In experiments on LiPN2 (I-42d), the volume is 9.31 Å³/atom (diffraction). Calculations on LiPN2 (I-42d) with PBE yield an atomic volume of 10 Å3/atom.
When Br3 Ti1 (P-1) is measured, the volume is 27.89 Å³/atom (diffraction). Calculations on Br3 Ti1 (#2) with r2SCAN+rVV10 yield an atomic volume of 28 Å3/atom.
Calculations on Li1 N2 Rb1 Si1 (#66) with HSE06 yield an atomic volume of 14 Å3/atom.
With PBE, we obtain for Cr1 Cs2 S2 (#72) an atomic volume of 33 Å3/atom.
With r²SCAN, we obtain for C2 Ta3 (#166) an atomic volume of 13 Å3/atom.
With r²SCAN, we obtain for B3 Fe1 W3 (#63) an atomic volume of 10 Å3/atom.
Experimentally, RbI (Fm-3m) has a volume of 49.47 Å³/atom (diffraction). With HSE06, we obtain for B1 RbI an atomic volume of 52 Å3/atom.
In experiments on Cu3Zn(OH)6Cl2 (R-3m), the volume is 10.54 Å³/atom (diffraction). With r²SCAN, we obtain for herbertsmithite (Cu3Zn(OH)6Cl2) an atomic volume of 11 Å3/atom.
With r²SCAN, we obtain for LaPdAl (Pnma) an atomic volume of 22 Å3/atom.
Calculations on Eu1 F4 La2 O2 (#164) with r²SCAN yield an atomic volume of 16 Å3/atom.
As measured, Al1 O4 P1 (I-4) has a volume of 12.94 Å³/atom (diffraction). With r²SCAN, we obtain for Al1 O4 P1 (#82) an atomic volume of 15 Å3/atom.
Calculations on Li6 Mn2 O5 (#71) with r²SCAN yield an atomic volume of 9 Å3/atom.
Calculations on perovskite CeFeO3 with r2SCANh yield an atomic volume of 12 Å3/atom.
When ZnP2O6 (C2/c) is measured, the volume is 11.31 Å³/atom (diffraction). Calculations on ZnP2O6 (C2) with r²SCAN yield an atomic volume of 17 Å3/atom.
Calculations on RbOH·3H2O (#6) with r²SCAN yield an atomic volume of 9 Å3/atom.
Calculations on LaSc(BO3)2 (C2) with r²SCAN yield an atomic volume of 12 Å3/atom.
Calculations on Lu1 Rb1 Te2 (#194) with r²SCAN yield an atomic volume of 37 Å3/atom.
Calculations on 4H-SnS2 (#186) with HSE06+D3 yield an atomic volume of 22 Å3/atom.
With r²SCAN, we obtain for Cs1 Mn3 S4 (#3) an atomic volume of 29 Å3/atom.
In experiments on O3 Sb2 (Fd-3m), the volume is 17.34 Å³/atom (diffraction). With r2SCAN+D4, we obtain for O3 Sb2 (#36) an atomic volume of 17 Å3/atom.
In experiments on Ni2VSn (Fm-3m), the volume is 13.74 Å³/atom (diffraction). With PBEsol, we obtain for Heusler Ni2VSn (Fm-3m) an atomic volume of 13 Å3/atom.
With PBE, we obtain for ScWC2 (P63/mmc) an atomic volume of 11 Å3/atom.
When Cu2MgSiSe4 (Pmn21) is measured, the volume is 21.98 Å³/atom (293 K, diffraction). Calculations on wurtz-stannite Cu2MgSiSe4 with r2SCAN+rVV10 yield an atomic volume of 22 Å3/atom.
With PBEsol, we obtain for Al1 Ge2 La2 (#71) an atomic volume of 24 Å3/atom.
With r²SCAN, we obtain for Cu1 La1 Mg2 (#63) an atomic volume of 23 Å3/atom.
With r2SCAN+rVV10, we obtain for F1 K1 Se1 Zn1 (#129) an atomic volume of 21 Å3/atom.
Calculations on ScIn7 (P4/mmm) with r²SCAN yield an atomic volume of 25 Å3/atom.
With r2SCAN+U+rVV10, we obtain for Fe1 La1 O4 Sr1 (#107) an atomic volume of 13 Å3/atom.
Calculations on Bi2 Ir1 (#14) with PBE yield an atomic volume of 26 Å3/atom.
Calculations on Mg1 Mn3 N1 (#221) with r²SCAN yield an atomic volume of 13 Å3/atom.
Calculations on Ca3 Co1 Ni8 (#166) with r²SCAN yield an atomic volume of 14 Å3/atom.
Calculations on TlNb2CTe2 (P-3m1) with r²SCAN yield an atomic volume of 22 Å3/atom.